Simulation summary

Within DFT (PBE), CsS2O6 (space group R-3m, No. 166) is found to have a density of 4.689 g/cm³, a mean distance to the nearest neighbour of 1.850 Å, a lattice constant a of 6.610 Å, a lattice constant c of 16.45 Å and a mean distance from the S site to its 6 nearest neighbours of 1.784 Å.

Hg2Cd2S3Se (space group P3m1, No. 156) was studied in Stillinger-Weber (force field), where its lowest optical phonon at the zone centre (negative if imaginary) equals 43.64 cm⁻¹.

Bi4CrCo3O12 (space group R3) was studied in DFT (r2SCAN), where its magnetic moment equals 0.12 μB per atom.

FeCdC2O6 (space group R-3, No. 148) (at the lattice parameters of CaCdC2O6) was studied in hybrid DFT (HSE06), where its magnetic moment equals 0.40 μB per atom.

ScB5N6 (space group P-62m, No. 189) (at the lattice parameters of AlB5N6) was studied in DFT (LDA), where its electron effective mass equals 0.71 electron masses.

Al4AsSb3 (space group P3m1, No. 156) was studied in rSCAN (remark: doubtful: it includes the strain energy of another functional's geometry), where its formation energy equals -0.32 eV per atom.

CdI2-type ZrSe2 (at the lattice parameters of SnSe2) was studied in hybrid DFT (HSE06), where its theoretical band gap equals 0.82 eV. In experiments on unstrained ZrSe2 (1T, P-3m1), the band gap is 1.2 eV.

Within DFT (LDA), Mo2Se3Te (space group Pmn21, No. 31) is found to have a theoretical smallest direct gap of 0.874 eV. In experiments on Mo2Se3Te (alloy, P63/mmc), the optical gap is 1.42 eV (1 layer, photoluminescence peak).

ZnSiN2 (space group R3m, No. 160) (under biaxial strain of +0.8% in the (0001) plane) was studied in HSE06@PBE, where its theoretical band gap equals 2.11 eV.

SnZrS2Se2 (space group P2/m, No. 10) (ε_biax = +3% in the (100) plane, all other strains zero) was studied in PBE+D3(BJ), where its mean distance to the nearest neighbour equals 2.644 Å, its shortest distance from Se to its first shell of neighbours equals 2.707 Å and its longest distance from Se to its first shell of neighbours equals 2.769 Å.

CoCuAl2 (space group P4/mmm) was studied in SevenNet-0 (machine-learned potential) (remark: doubtful: it relaxed to a cell whose proportions differ from the given one's by over 8%), where its lowest optical phonon at the zone centre (negative if imaginary) equals 88.04 cm⁻¹.

tetragonal TiPbO3 (space group P4mm, No. 99) (under uniaxial strain of -2.25% in the [001] direction, other dimensions fixed) was studied in LDA (VWN), where its theoretical band gap equals 1.81 eV.

PdK2Cl4 (space group P4/mmm, No. 123) was studied in DFT (PBEsol), where its formation energy equals -1.42 eV per atom. Experimentally, it has a formation enthalpy of -1082 kJ/mol, or -1.602 eV/atom (298 K).

SbP4TaO10 (space group Pc, No. 7) (under biaxial strain of -1.5% in the (010) plane) was studied in MACE-MPA-0 (machine-learned potential), where its energy relative to the unstrained cell equals 1.407 meV/atom and its mean in-plane stress, positive in tension equals -0.985 GPa.

Within DFT (PBEsol), wurtzite CdTe (space group P63mc) (+1% uniaxial strain along [1-100], other dimensions held) is found to have an electron effective mass of 0.06 electron masses. When unstrained CdTe (cubic, F-43m) is measured, the electron mass is 0.096 m_e.

Within DFT (PBE), Nb3ZrC4 (space group R-3m, No. 166) (ε_biax = +3% in the (0001) plane, all other strains zero) is found to have a theoretical band gap of 0.00 eV.

Within SevenNet-0 (machine-learned potential), PbHfSrBaO6 (space group Pmm2, No. 25) is found to have a formation energy of -2.55 eV per atom.

Y2InGaS6 (space group P-6m2) was studied in MACE-MPA-0+D3(BJ) (machine-learned potential), where its lowest optical phonon at the zone centre (negative if imaginary) equals -135.8 cm⁻¹.

Within DFT (PBE), chalcopyrite GaAgSe2 is found to have a volume of 25.8 Å³ per atom. As measured, it has a volume of 24.26 Å³/atom (diffraction).

Within DFT (PBEsol), GaAlP2 (space group P3m1) is found to have a shear modulus (Hill average) of 47.74 GPa, a Young's modulus (Hill average) of 120.8 GPa, an elastic constant C11 of 155.8 GPa, an elastic constant C12 of 57.02 GPa and an elastic constant C13 of 41.00 GPa.

TaHfSi4 (space group F222, No. 22) was studied in optB86b-vdW, where its volume equals 15.3 Å³ per atom.

Within SevenNet-0 (machine-learned potential), PdPtCo6 (space group P4/mmm, No. 123) is found to have a bulk modulus of 157 GPa.

Pd2IrCo2Si5 (space group P4mm, No. 99) (under an applied pressure of 3 GPa) was studied in DFT (PBEsol), where its volume equals 12.1 Å³ per atom.

AlAu2In3Sb6 (space group C222, No. 21) was studied in SevenNet-0 (machine-learned potential), where its lowest optical phonon at the zone centre (negative if imaginary) equals 29.07 cm⁻¹.

AlInCu2O4 (space group P-3m1, No. 164) (ε_[1-100] = +3.6%, uniaxial) was studied in HSE03, where its theoretical smallest direct gap equals 2.866 eV.

Fe7Co4Ni3 (space group P4/mmm) (-1% uniaxial strain along [001]) was studied in DFT (PBE), where its lattice constant a equals 2.711 Å, its lattice constant c equals 21.94 Å, its density equals 8.270 g/cm³, its mean distance to the nearest neighbour equals 2.467 Å, its shortest distance from Co to its first shell of neighbours equals 2.431 Å and its longest distance from Co to its first shell of neighbours equals 3.041 Å.

Within DFT (PBE), ilmenite TiNiO3 (space group R-3, No. 148) (ε_biax = +2.4% in the (0001) plane, all other strains zero) is found to have a magnetic moment of 0.40 μB per atom. Measurements on unstrained TiNiO3 (R-3) find a saturation moment per atom of 0.446 μB (in a saturating field, 1.5 K, pulsed-field magnetisation).

Within DFT (PBE), MoReO6 (space group Amm2, No. 38) is found to have a density of states within about 0.2 eV of the Fermi level of 0.183 states/eV per atom.

Within vdW-DF2, ZrSi4CGe4 (space group R3m) (at 3 GPa) is found to have a density of states within about 0.2 eV of the Fermi level of 0.503 states/eV per atom.

Within DFT (PBE), AlGaIn2O6 (space group R3, No. 146) (ε_biax = +1.6% in the (0001) plane, all other strains zero) is found to have an electron effective mass of 0.19 electron masses.

Within DFT (PBE), Al2Sc2YN5 (space group R3m, No. 160) (ε_biax = +1.5% in the (10-10) plane, all other strains zero) is found to have an energy relative to the unstrained cell of 7.143 meV/atom and a mean in-plane stress, positive in tension of 6.955 GPa.

Within revTPSS, NbVO4 (space group Cmmm, No. 65) is found to have a magnetic moment of 0.31 μB per atom.